DFT results

According to DFT (PBEsol), Sc3RhAu2 [P4/mmm] has a volume of 18 Å³/atom.
At the PET-OMat-S (machine-learned potential) level, Co substituting for Ir ($\mathrm{Co_{Ir}}$) in Ca1 Ir1 Sr2 [Pnma] (1 out of 8) shows a substitution energy E$_{sub}$ of 1.8 eV.
According to LAK, B substituting for N ($\mathrm{B_{N}}$) (site 1 of 2) in C1 N3 Ti8 [P$\bar{4}$m2] (1 out of 6) has a N(E) within ~0.4 eV of E$_{F}$ of 0.534 states/eV per atom.
At the PBEsol+DMFT level, Cu6Se3SCl4 [R3] shows a largest long-lived d-shell local moment in the paramagnetic state of 0.037 μB, a largest instantaneous d-shell moment m$_{inst}$ of 0.478 μB and a quasiparticle mass renormalization of 1.023.
According to TASK, a sheet of ZrSe2 [R-3m] (3 layers) has an ionization energy of 6.1 eV. Experimentally, ZrSe2 (P-3m1) has an ionisation energy of 6.12 eV (single crystal, (001) face, photoemission).
At the DFT (PBEsol) level, SrRh2As2 [I4/mmm] shows a volume of 19 Å³/atom.
At the DFT (r2SCAN) level, RbCuO2 [C2/c] shows a ΔE$_{f}$ of -1.1 eV atom⁻¹.
According to r2SCAN+rVV10, a Cu1 Nb2 Ti1(110) slab [P4mm] (t$_{film}$ = 6.9 Å) has a N(E) within ~0.2 eV of E$_{F}$ of 0.984 states/eV per atom.
According to hybrid DFT (HSE06), a Ga2 In3 P2 Sb3(11$\bar{2}$0) slab [R3m] (t$_{film}$ = 8.6 Å) has an electron affinity of 3.7 eV.
At the DFT (r2SCAN) level, Zn substituting for In in InAl5P3Sb3 [P3m1] (1 in 4) shows a substitution energy E$_{sub}$ of -0.5 eV.
According to DFT (PBEsol), a Mg5 Ni1(110) slab [P4/mmm] (t$_{film}$ = 4.4 Å) has a work function φ of 3.5 eV.
According to r2SCAN+SOC, a Mg1 Si1 Te4 Tl2(100) slab [I$\bar{4}$2m] (t$_{film}$ = 12.5 Å) has an ionization energy of 5.6 eV.
At the DFT (PBEsol) level, Pd substituting for In in delafossite AgInO2 [R-3m] (1 in 7) shows a substitution energy E$_{sub}$ of 3.4 eV.
At the hybrid DFT (HSE06) level, a neutral Se-site vacancy ($\mathrm{V_{Se}}$) in Ag1 Al1 Se2 [P$\bar{4}$m2] (32-atom simulation cell) shows a computed largest gap near E$_{F}$ of 1.587 eV and a computed E$_{LUMO}$ − E$_{HOMO}$ of 1.587 eV. Experiment gives undoped Ag1 Al1 Se2 (chalcopyrite, I-42d) a band gap of 2.55 eV.
At the rev-vdW-DF2 level, a Mo1 Si6 Ta1 W1(110) slab [I4mm] (t$_{film}$ = 6.8 Å) shows a N(E) within ~0.2 eV of E$_{F}$ of 0.656 states/eV per atom.
At the vdW-DF level, Mg1 Y1 Zn11 [P1] (close dopant pair) shows a N(E) within ~0.4 eV of E$_{F}$ of 0.243 states/eV per atom.
At the DFT (PBEsol) level, Se substituting for Cl ($\mathrm{Se_{Cl}}$) in Cl1 H2 O2 Yb1 [P2$_{1}$/m] (1 out of 4) shows a substitution energy E$_{sub}$ of 1.8 eV.
According to DD-RSH-CAM, KTaO3 [Cmmm] has a computed largest gap near E$_{F}$ of 4.899 eV and a computed E$_{LUMO}$ − E$_{HOMO}$ of 4.899 eV. In experiments on KTaO3 (perovskite, Pm-3m), the band gap is 3.6 eV.
At the r2SCAN+rVV10 level, Hg substituting for Tl ($\mathrm{Hg_{Tl}}$) (site 1 of 2) in Cs1 I4 Rb1 Tl2 [P2/m] (1 out of 8) shows a substitution energy E$_{sub}$ of 1.8 eV.
According to WC, a F8 Zn2 Zr1(001) slab [C2/m] (t$_{film}$ = 12.8 Å) has an ionization energy of 8.2 eV.
According to r2SCAN+SOC, Si substituting for B ($\mathrm{Si_{B}}$) (site 2 of 2) in β-HgB$_{4}$O$_{7}$ (1 out of 16) has a substitution energy E$_{sub}$ of 0.1 eV.
At the PBEsol+D3 level, a neutral Te vacancy (next to 2 Ga and 1 In) in InGaTe3 [P1] (30-atom cell, from the pure elements) (remark: doubtful: it includes the strain energy of another functional's geometry) shows an E$_{form}$ of 2.1 eV.
At the DFT-LDA level, Na substituting for Cu ($\mathrm{Na_{Cu}}$) in 2H-CuAlO$_{2}$ [P6$_{3}$/mmc] (Na doping level: 25%) shows a computed largest gap near E$_{F}$ of 2.001 eV and a computed E$_{LUMO}$ − E$_{HOMO}$ of 2.001 eV.
At the evGW0@PBEsol level, Zn5S3Se2 [C2] shows a computed E$_{gap}$ of 3.1 eV.